Calculated properties

| crystal | symmetry | case | theory | remark | calculated largest spacing between adjacent energy levels near the Fermi level [eV] | calculated energy separation between the highest filled and lowest empty states [eV] | experiment |
|---|---|---|---|---|---|---|---|
| In2MnS6Zr2 | C2/m | - | r2SCAN+rVV10 | not the ground state | 0.543 | 0.543 | - |
| MgPb3S2Se2 | Pmm2 | - | DFT (LDA) | - | 0.236 | 0.236 | - |
| GaAl4P4As | Cm | - | DFT (LDA) | - | 1.343 | 1.343 | - |
| AgCuK2Te2 | P-6m2 | Ba_K defect, 1 in 8 | AM05 | - | 0.637 | 0.000 | - |
| Cd6SSe3Te2 | Pm | - | SCAN | - | 0.352 | 0.352 | - |
| BaBr2O6 | C2/c | - | optB88-vdW | - | 4.419 | 4.419 | - |
| La5LuO9 | P3m1 | neutral V_O defect (site 1 of 9), 45-atom cell | hybrid DFT (HSE06) | - | 3.659 | 1.444 | - |
| SnGe3SeTe3 | Cm | neutral Ge-on-Sn antisite, 48-atom cell | hybrid DFT (HSE06) | - | 0.475 | 0.475 | - |
| ordered Ba2AuAs0.5P0.5 | P2/m | - | DFT-PBEsol | - | 0.523 | 0.523 | - |
| Cu2S3SeSiZn | Cm | - | DFT (LDA) | - | 0.953 | 0.953 | - |
| ordered Sn0.0625Si0.4375Ge0.5 | Amm2 | neutral Sn_Si defect (site 2 of 4), 32-atom cell | GW (G₀W₀@r2SCAN) | - | 0.760 | 0.760 | - |
| C40 chromium disilicide | - | S_Si defect, 1 in 18 | BEEF-vdW | - | 0.200 | 0.000 | undoped CrSi2 (hexagonal C40, P6222): band gap 0.4 eV (quoted from earlier experiments) |